First-principles data

Within PET-MAD-S 1.6 (machine-learned potential), Mg₃Sc (space group Pm3̄m) is found to have a volume of 23 Å³ per atom.
Within DFT-PBEsol, CoNi2Al3 (space group P-3m1) is found to have a volume of 12 Å³ per atom.
Within DFT-PBEsol, GaAlAs₂ (space group Pmc2₁) is found to have a volume of 23 Å³ per atom.
Within SevenNet-0 (machine-learned potential), Zn₂SnGeO₆ (space group R3) is found to have a volume of 11 Å³ per atom.
Within DFT-PBEsol, Zr₄Co₄Bi₃Sb (space group P4̄3m) is found to have a volume of 19 Å³ per atom.
When GeO2 (P42/mnm) is measured, the volume is 9.26 Å³/atom (diffraction). cristobalite-type germanium dioxide (space group P4₁2₁2) was studied in DFT-PBE, where its volume equals 15 Å³ per atom.
Experiment gives Ni3Mn (Pm-3m) a volume of 11.60 Å³/atom (diffraction). Within DFT-PBEsol, Cu3Au-type Ni₃Mn is found to have a volume of 11 Å³ per atom.
Within PET-MAD-S 1.6 (machine-learned potential), Pb4SnSeTe4 (space group Imm2) is found to have a volume of 34 Å³ per atom.
bismuth oxytelluride (space group I4/mmm) was studied in DFT-PBEsol, where its volume equals 20 Å³ per atom.
GeSi₂N₄ (space group Cc) was studied in PET-MAD-S 1.6 (machine-learned potential), where its volume equals 10 Å³ per atom.
Within SevenNet-l3i5 (machine-learned potential), Hf₂NbZr₃C₃N₃ (space group P31m) is found to have a volume of 12 Å³ per atom.
Li4Bi2NbSbO12 (space group Imm2) was studied in DFT-PBE, where its volume equals 16 Å³ per atom.
KTiZrSnO₆ (space group Cm) was studied in DFT (LDA), where its volume equals 19 Å³ per atom.
Within DFT (LDA), Sc₂InAl₂N₅ (space group Imm2) is found to have a volume of 10 Å³ per atom.
TiNbN₂ (space group P6̄m2) was studied in DFT-PBEsol, where its volume equals 10 Å³ per atom.
Within PET-OMat-S (machine-learned potential), HfSi₂N₄ (space group I4̄2d) is found to have a volume of 11 Å³ per atom.
As measured, CuCl (F-43m) has a volume of 19.90 Å³/atom (diffraction). Within PET-OMat-S (machine-learned potential), zinc-blende copper(I) chloride is found to have a volume of 20 Å³ per atom.
CuPt-ordered InGaSb₂ was studied in PET-OMat-S (machine-learned potential), where its volume equals 33 Å³ per atom.
Experimentally, BaSnO3 (Pm-3m) has a volume of 13.87 Å³/atom (diffraction). Within rigid-ion Morse (force field), cubic barium stannate (space group Pm3̄m) is found to have a volume of 14 Å³ per atom.
LaPd2Zn (space group P63/mmc) was studied in DFT-PBEsol, where its volume equals 20 Å³ per atom.
Cd₈Zn₄Se₃S₅Te₄ (space group P1) was studied in Stillinger-Weber (force field), where its volume equals 27 Å³ per atom.
CaCu₂ZrSn₂ (space group R3m) was studied in DFT-PBE, where its volume equals 22 Å³ per atom.
Within PBEsol+D3(BJ), LiBiCl₂Br₂ (space group Cmmm) is found to have a volume of 27 Å³ per atom.
Within DFT-PBEsol, HfZrNbN₃ (space group Imm2) is found to have a volume of 11 Å³ per atom.